DFT results

With HSE, we obtain for AlB6N4P3 in R3m (-1.5% biaxial strain in the (0001) plane) a volume of 8.8 Å³/atom.

Calculations on RhNiCu2 in Pmm2, No. 25 with r2SCAN+rVV10 yield a volume of 11.9 Å³/atom.

Calculations on In4PBiSb2 in R3m with DFT-LDA yield a volume of 32.1 Å³/atom.

Calculations on TaNi2B4 in Immm, No. 71 with r²SCAN yield a volume of 8.6 Å³/atom.

With DFT-LDA, we obtain for Zr3S4Te2 in P-3m1, No. 164 a volume of 23.4 Å³/atom.

With DFT-LDA, we obtain for B1 aluminum nitride (uniaxial strain ε = +1.6% along [111]) a volume of 8.2 Å³/atom. Measurements on unstrained AlN (P63mc) find a volume of 10.43 Å³/atom (diffraction).

Calculations on SnCo3Ge2 in P6/mmm, No. 191 with GGA-PBEsol yield a volume of 14.2 Å³/atom.

With GGA-PBEsol, we obtain for In2SbTe in P4/mmm, No. 123 a volume of 28.2 Å³/atom.

With HSEsol, we obtain for delafossite AgInO2 in R-3m (-1.2% uniaxial strain along [1-100]) a volume of 14.3 Å³/atom. As measured, unstrained AgInO2 (R-3m) has a volume of 14.63 Å³/atom (diffraction).

With MS1, we obtain for ordered Ba0.5Sr0.5F2 in P4/mmm, No. 123 a volume of 18.3 Å³/atom.

With GGA-PBEsol, we obtain for ordered Ba2Zn0.75Cd0.25 in C2/m, No. 12 a volume of 41.0 Å³/atom.

Calculations on VMnGa2 in F-43m, No. 216 with r²SCAN (remark: doubtful: a missing or small moment may come from starting with too little spin, or none) yield a volume of 12.7 Å³/atom.